Simulation summary

HSE06 hybrid DFT run on Pb₂SnTiO₆ in R3m, #160 finished: calculated band gap = 3.97 eV
DFT (PBE) run on ordered Hf₀.₅Ti₀.₅O₂ in Pmmm, #47 finished: calculated band gap = 1.84 eV; vs measured: Hf0.5Ti0.5O2 (orthorhombic, Pbcn): optical gap = 3.42 eV (nanostructure, nanocrystalline sputtered film, allowed indirect transition, optical transmission)
TASK run on NaLi₂CuO₂ in I4mm, #107 finished: calculated band gap = 3.45 eV
r2SCAN+rVV10 run on 3R-WSe2 in R3m finished: calculated band gap = 1.16 eV; vs measured: WSe2 (2H): band gap = 1.2 eV (indirect, bulk, approximate)
HSE06@PBE run on ordered MoS₀.₇₅Te₁.₂₅ in Cm, #8, -2.25% uniaxial strain along [100], other dimensions held (remark: doubtful) finished: calculated band gap = 0.67 eV
DFT (PBE) run on Sc₃GaAl₄N₈ in R3̄m, #166 finished: calculated band gap = 1.33 eV
PBE+rVV10L run on GaAlO3 in R32 finished: calculated band gap = 3.70 eV; vs measured: GaAlO3 (alloy, R-3c): band gap = 6.45 eV (film, XPS energy-loss onset)
HSE06@PBE run on SnGeO4 in Cmmm, +1% biaxial strain in the (001) plane finished: calculated band gap = 2.25 eV
HSE06@PBE run on Bi₄O₄Cl₃Br in Amm2, #38 finished: calculated band gap = 3.42 eV
DFT-LDA run on GaAlAsSb in P3m1, -0.8% uniaxial strain along [0001] finished: calculated band gap = 0.32 eV
AM05 run on ordered Zr₀.₂₅Ti₀.₇₅O₂ in Pm, #6 finished: calculated band gap = 2.90 eV
r2SCAN meta-GGA run on AlBBi2 in R3m, at 3 GPa finished: calculated band gap = 0.00 eV